Calculated properties

compound; symmetry; system; theory; remark; volume per atom [Å3/atom]; measured
intermetallic Ag2CuAl4; No. 160; -3% biaxial strain in the (0001) plane; DFT (LDA); -; 15; -
C10H4N2S2; No. 2; at 4 GPa; DFT (LDA); -; 10; C10H4N2S2 (P-1) at ambient pressure: volume 12.78 Å³/atom (173 K, diffraction)
intermetallic FeSn2; No. 70; spins alternating (001) planes; DFT-HSE06; -; 21; FeSn2 (I4/mcm): volume 18.97 Å³/atom (diffraction)
ordered Sn0.5Ge0.5S0.5Se0.5; No. 59; -; B1WC; -; 23; -
MgCd3Se3Te; Amm2; -; PET-OMat-S (machine-learned potential); -; 31; -
C12H8Br2AuN4; No. 2; at 10 GPa; rVV10; doubtful: the cell isn't fully relaxed; 9; -
intermetallic Ti2Pt3; No. 63; +2.4% uniaxial strain along [001]; DFT-PBEsol; -; 15; -
indium gallium cadmium oxide InGaCdO4; No. 160; -; SevenNet-0 (machine-learned potential); -; 13; -
PtS2Cl6; No. 2; -; PET-OMat-S+D3(BJ) (machine-learned potential); -; 25; -
intermetallic FeCo2Al3; No. 139; I4/mmm order with 67% unlike pairs; DFT-PBEsol; -; 11; -
GaB2NSb2; P3m1; -; DFT-r2SCAN; -; 16; -
Ba3Mg6Pt3Ag2Au; No. 42; -3% biaxial strain in the (010) plane; PET-OMAD-S (machine-learned potential); -; 23; -
intermetallic Fe2PtNi9; No. 65; -; DFT-PBEsol; -; 11; -
intermetallic SrPdAl; No. 189; -; DFT-PBEsol; -; 22; -
Zr3TiO8; Cmmm; -; BEEF-vdW; -; 13; -
indium tungsten oxide In2W3O12; No. 60; +3% biaxial strain in the (001) plane; DFT-r2SCAN; -; 19; unstrained In2W3O12 (Pbcn): volume 18.38 Å³/atom (diffraction)
wurtzite-stannite Cu2CdGeS4; Pmn21; -1% biaxial strain in the (010) plane; PET-MAD-S 1.6 (machine-learned potential); -; 20; unstrained Cu2CdGeS4 (Pmn21): volume 19.85 Å³/atom (diffraction)
HfPd2In; P4/mmm; -0.8% biaxial strain in the (001) plane; MACE-MPA-0 (machine-learned potential); -; 18; -
titanium silicide TiSi; No. 123; -; SCAN; -; 14; -
zirconium cobalt nickel germanide Zr4CoNi3Ge4; No. 121; -; PET-OMat-S (machine-learned potential); -; 16; -
CdPbSeTe; No. 129; at 2 GPa; MACE-MPA-0 (machine-learned potential); -; 29; -
KNaPH; No. 156; +1.5% uniaxial strain along [11-20]; BEEF-vdW; -; 24; -
ordered CuAl0.5Ga0.5S0.5Se1.5; No. 1; -; DFT-r2SCAN; -; 21; -
intermetallic Ta4V3W; No. 123; -; DFT-r2SCAN; -; 16; -
ordered NaHgGe0.5Sn0.5; No. 187; -; BEEF-vdW; -; 26; -
barium bismuth aluminum oxide BaBi2Al2O7; No. 155; -3% uniaxial strain along [0001]; DFT-r2SCAN; -; 17; -
BaPdAgBiSb; No. 28; at 3 GPa; DFT-PBEsol; -; 25; -
ordered CdPbSe0.5Te1.5; No. 42; -; PET-OMAD-S (machine-learned potential); -; 38; -
chromium vanadium fluoride CrVF6; No. 148; -; PET-OMat-S (machine-learned potential); -; 13; -
B2 MgO; -; -; MACE-MPA-0 (machine-learned potential); -; 9; MgO (Fm-3m): volume 9.35 Å³/atom (300 K, diffraction)
Y4PdPtAl2; Pmm2; -; PET-OMat-S (machine-learned potential); -; 24; -
scandium copper oxide ScCuO3; No. 167; -; PBEsol+U; -; 10; -